Computed values

Ti4Ru2NiAl9 in P4mm by r²SCAN -> density of states within about 0.4 eV of the Fermi energy 0.642 states/eV per atom
kyanite (Al2SiO5) in P-1, (100) plane strained biaxially by -2.4% by HSE06 -> calculated E_g^dir 8.198 eV; vs expt.: unstrained Al2SiO5 (kyanite, P-1): band gap 9.4 eV (300 K, normal-incidence specular reflectance)
In2CoSn in P63/mmc by SevenNet-l3i5 (machine-learned potential) (remark: without LO-TO splitting) -> maximum zone-center phonon frequency (no LO-TO splitting) 137 cm^-1
Sc3CoAl in P63/mmc, using the Sc3CoIn cell parameters by r²SCAN -> density of states within about 0.2 eV of the Fermi energy 0.874 states/eV per atom
MnPtBi2O8 in Cmmm by r²SCAN -> density of states within about 0.4 eV of the Fermi energy 0.268 states/eV per atom, spin polarization near the Fermi level 2.17 %, highest spin moment of any atom 2.985 μB
C4H4N6S2 in C2/c, at 2 GPa by r2SCAN+D3(BJ) -> volume per atom 10 Å³/atom; vs expt.: C4H4N6S2 (C2/c) at ambient pressure: volume 11.82 Å³/atom (293 K, diffraction)
AlGa in R-3m, (0001) plane strained biaxially by -1.5% by HSE06 (remark: doubtful: the k-mesh, or the interpolation on it, may be too coarse) -> volume per atom 17 Å³/atom
Ga2SbNAs2 in P3m1 by r²SCAN (remark: doubtful: the result may have an error that comes from the set-up or the analysis) -> average Sb-site bond length (first coordination sphere) 2.995 angstrom
Sr2NbN3 in C2/c, (001) plane strained biaxially by -1% by r²SCAN -> average electron effective mass 0.95 mₑ
CsRbCa2As2 in P4mm by r²SCAN -> hole effective mass (harmonic mean over directions) 0.985 mₑ
NbAu2 in P6/mmm, (0001) plane strained biaxially by +1% by PBEsol+DMFT -> largest persistent d-electron local moment in the paramagnet 0.100 μB, largest instantaneous d-electron local moment 1.774 μB, quasiparticle mass renormalization 1.122
tetradymite-type Sb2SeTe2 in R-3m, -3% (11-20) biaxial strain, out-of-plane dimension fixed by r2SCAN+D3(BJ) -> mean NN distance 2.941 angstrom, shortest Te–neighbor distance in the first coordination shell 2.939 angstrom, maximum first-shell Te–neighbour separation r_max 2.961 angstrom
NiAs-type PtSn in P63/mmc, (11-20) plane strained biaxially by +1.5% by BLYP -> density of states within about 0.2 eV of the Fermi energy 0.406 states/eV per atom, average electron speed at the Fermi level 8.857 10⁵ m/s
Hf2Ni2Au in P4/mbm, -3% biaxial strain in the (100) plane by PET-OMat-S (machine-learned potential) -> strain energy E_s 21.97 meV/atom, average in-plane normal stress (+ tensile, − compressive) -7.449 GPa
Ba2SrFe3O9 in P-3m1 by r2SCAN+rVV10 -> density of states within about 0.4 eV of the Fermi energy 0.158 states/eV per atom, spin polarization near the Fermi level 31.19 %, highest spin moment of any atom 3.402 μB
Mo4S2Se5Te in P3m1 by LDA -> volume per atom 20 Å³/atom